Computed values

Calculations on the (010) orthorhombic intermetallic CoFe surface (Cmmm, no. 65) (8.0 Å film) with PW91 yield a magnetic moment of 2.20 μB/atom. With PBE, we obtain for the (100) orthorhombic manganese vanadium oxide MnVO4 surface (Pmn21, no. 31) (5.7 Å film) a magnetic moment of 0.67 μB/atom. With PBE, we obtain for rhombohedral CdCoC2O6 (R-3, no. 148) a magnetic moment of 0.30 μB/atom. With PBE, we obtain for CoNiCuPd (Pmm2) a magnetic moment of 0.64 μB/atom. Calculations on the (110) cubic manganese chromium germanide MnCrGe2 surface (Fm-3m, no. 225) (4.1 Å film) with LDA yield a magnetic moment of 1.14 μB/atom. With revPBE, we obtain for the (110) cubic intermetallic NiCoAl surface (F-43m, no. 216) (9.7 Å film) a magnetic moment of 0.45 μB/atom. Calculations on a 2D sheet of monoclinic vanadium tin sulfide VSnS4 (C2/m, no. 12) (1 layer) with LDA yield a magnetic moment of 0.11 μB/atom. With PBEsol, we obtain for monoclinic NiP2SnSe6 (C2, no. 5) a magnetic moment of 0.00 μB/atom. Calculations on tetragonal manganese gallium germanide MnGaGe (P4/nmm, no. 129) with r2SCAN yield a magnetic moment of 0.94 μB/atom. Measurements on it find a net moment of 0.553 μB/atom (at 4.2 K, from the saturation magnetisation). With PBE, we obtain for cubic perovskite KMnF3 a magnetic moment of 1.00 μB/atom. With LDA, we obtain for cubic Ni (Fm-3m, no. 225) a magnetic moment of 0.64 μB/atom. In experiments on Ni (Fm-3m), the saturation moment per atom is 0.6 μB (fcc). With LDA, we obtain for orthorhombic intermetallic Fe5Ni (Cmmm, no. 65) a magnetic moment of 2.12 μB/atom.